Sr₂HfPbO₆ (Fm3̄m) by PBEsol => Hill-averaged shear modulus G_H 74.71 GPa, Hill-averaged Young's modulus 192.3 GPa, stiffness matrix element C11 290.5 GPa, stiffness matrix element C12 80.16 GPa, stiffness matrix element C44 59.25 GPa
TiPS₃ (R3̄), +1% equibiaxial strain in (0001) by LDA => magnetization M 0.07 μB per atom
S (P3221) by r2SCAN => Hill-averaged shear modulus G_H 6.49 GPa, Hill-averaged Young's modulus 16.51 GPa, stiffness matrix element C11 8.13 GPa, stiffness matrix element C12 3.21 GPa, stiffness matrix element C13 5.67 GPa [measured: S (Fddd): Young's modulus = 19.5 GPa; S (amorphous, glassy): shear modulus = 2.1 GPa (273 K)]
Na₂InGa (F4̄3m) by PBE => formation enthalpy -0.09 eV/atom
KLiTa₂O₆ (R32) by PBEsol => conduction-band effective mass 0.48 m_e
GeS (germanium(II) sulfide) (F4̄3m) by HSE06 (remark: doubtful: it includes the strain energy of another functional's geometry) => relative energy (rocksalt phase = 0) 294.4 meV atom⁻¹
PdSe2 (Pa-3) by r2SCAN => bulk modulus B_0 92 GPa
Bi₂STe₂ (R3m), under an applied pressure of 1.5 GPa by SevenNet-l3i5+D3(BJ) (machine-learned potential) => volume per atom 29.3 A^3/atom [measured: Bi2STe2 (R-3m) at ambient pressure: volume = 32.29 Å³/atom (diffraction)]
CuSeO₄ (cupric selenate) (Cmcm) by CHGNet 0.3.0 (machine-learned potential) (remark: without LO-TO splitting) => highest phonon wavenumber at q = 0 (without LO–TO splitting) 696 cm-1
Ba2PbSnO6 (P4/mmm) by PBE (remark: doubtful) => N(E) within ~0.2 eV of E_F 0.107 states/eV per atom
Be₂NiZnAl₂ (Pm) by rSCAN => N(E) within ~0.4 eV of E_F 0.306 states/eV per atom
W6MoN7 (Cm) by SevenNet-l3i5 (machine-learned potential) => volume per atom 10.4 A^3/atom